DFT results

| formula | space group | case | experimental value | method | remark | result |
|---|---|---|---|---|---|---|
| GeBiSbTe4 | #160 | - | - | LDA | - | mean atomic volume 30.3 Å3/atom |
| hexagonal close-packed Ru | - | neutral Ru self-interstitial, 36-atom host supercell, chemical potentials taken from the elemental phases | - | SevenNet-l3i5 (machine-learned potential) | - | energy of formation 7.18 eV |
| SnGeCSi5 | #1 | Ge-site Al, 1/4 substitution | - | r²SCAN | - | substitution energy 0.11 eV |
| ordered Ge0.5Si2.5N4 | #82 | N-site S (next to 1 Ge and 2 Si), 1/16 substitution | - | GFN1-xTB (tight binding) | - | theoretical E_gap (HOMO-LUMO) 0.000 eV |
| ordered Al0.5Ga0.5As | #123 | - | - | r²SCAN | - | mean atomic volume 18.6 Å3/atom |
| rock-salt MgO(110) surface | - | 11.9 Å thick film | - | PBEsol | - | mean distance to the closest neighbouring atom 2.052 Å; vertical distance between the film's topmost and bottommost nuclei 10.34 Å; min. internuclear distance 2.006 Å |
| Sr2Ta2O7 | Fd-3m | - | Sr2Ta2O7 (Cmcm): band gap 4.6 eV | SCAN | - | theoretical largest spacing between adjacent energy levels near the Fermi level 1.913 eV; theoretical E_gap (HOMO-LUMO) 1.913 eV |
| Ga2Te5 | #87 | Ga-site Sn, 1/8 substitution | - | PBE+D3(BJ) | doubtful: it includes the strain energy of another functional's geometry | substitution energy 0.78 eV |
| Ga6Te3Se2S | - | sheet | - | LDA | doubtful: the cell and its end members may not have kept one structure | alloy formation energy referenced to the corresponding Ga2TeSe and Ga2TeS sheets -2.117 meV atom⁻¹ |
| ordered Ga0.5Al0.5N | #26 | neutral H at an interstitial site, supercell of 32 atoms | - | PBE+D3(BJ) | - | total spin moment ms of the cell 0.999 μB; largest local spin magnetic moment μ_spin 0.275 μB |
| CdFe2Sb2P6O24 | #148 | - | - | PBE | - | mean atomic volume 13.2 Å3/atom |
| ordered GeTe0.5Se0.5 | #26 | - | - | vdW-DF-cx | - | theoretical lowest direct band-gap energy E_dir 0.439 eV |
| Ca3PI3 | #214 | - | - | PBEsol | - | theoretical largest spacing between adjacent energy levels near the Fermi level 1.958 eV; theoretical E_gap (HOMO-LUMO) 1.958 eV |
| Ge2SiN4 | Pm | C substituting for N (site 4 of 8), 1 in 16 | - | MACE-MPA-0 (machine-learned potential) | - | substitution energy 2.57 eV |
| ZnHg5Te6 | #1 | - | - | HSE06@PBE | - | theoretical band gap 0.75 eV |
| LuTlAsCl | #160 | 2D form, 4 layers thick | - | r²SCAN | doubtful | electron affinity 5.04 eV |
| Nb8C3N3 | C222 | - | - | LDA | - | mean interatomic distance between carbon and its 6 nearest neighbouring atoms 2.178 Å |
| ordered Si0.5Sn0.5 | #156 | - | - | LDA | - | electronic density of states near the Fermi level (within about 0.4 eV) 0.166 states/eV per atom |
| ordered Sn0.125Si0.375Ge0.5 | #160 | neutral vacancy on the Ge sublattice (site 2 of 4), supercell of 32 atoms | - | PBEsol | - | average displacement of first-nearest-neighbor atoms away from the defect site -0.320 Å; maximum host-atom displacement 0.697 Å |
| hcp Tc | P63/mmc | (10-10) surface, 11.8 Å film | - | PBE | - | electronic density of states near the Fermi level (within about 0.2 eV) 0.970 states/eV per atom |
| CdSe | - | thin film exposing the (10-10) face, film thickness ~8 Å | - | rVV10 | - | theoretical band gap 1.16 eV |
| zinc-blende ZnO(110) surface | - | 6.5 Å thick film | bulk ZnO (zinc blende, F-43m): band gap 3.27 eV | PBEsol | - | theoretical band gap 1.34 eV |
| ordered HgS0.5Se0.5(010) surface | #8 | 6.4 Å thick film | - | PBE | doubtful: it includes the strain energy of another functional's geometry | surface energy σ 0.12 J m⁻² |
| BeSiP2 | #160 | neutral P self-interstitial, supercell of 52 atoms | - | PBE+D3 | - | theoretical largest spacing between adjacent energy levels near the Fermi level 0.297 eV; theoretical E_gap (HOMO-LUMO) 0.000 eV |